First-principles data

Crystal	Space group	System	Method	Mean atomic volume [A^3/atom]	experiment
Hg3Zn4S3Te4	R3m, No. 160	-	PBEsol	26.8	-
Mg2AuAlTe4	I-42m, No. 121	-	vdW-DF3-opt2	32.0	-
GeSbTe3	P21/m	-	r2SCAN+rVV10	30.4	-
orthorhombic MnCoSi	-	-2% uniaxial strain parallel to [010]	r2SCAN	11.9	unstrained MnCoSi (Pnma): volume 12.34 Å³/atom (diffraction)